Benchmark for C8H8N18O8 (P-1)

Volume
- calculated, rVV10: 10.1 Å³/atom
- calculated, r2SCAN+D4: 10.07 Å³/atom
- calculated, HSE06+D3: 10.4 Å³/atom
- calculated, r2SCAN+D3(BJ): 10.06 Å³/atom
- calculated, r2SCAN+rVV10: 9.83 Å³/atom
- measured: 10.31 Å³/atom (85 K, diffraction)